How well do first-principles methods describe C20H14Cl6Hg3N4 (P-1)?

Volume. Calculations give 13.25 Å³/atom with r²SCAN+rVV10. Experiment gives 13.84 Å³/atom (293 K, diffraction).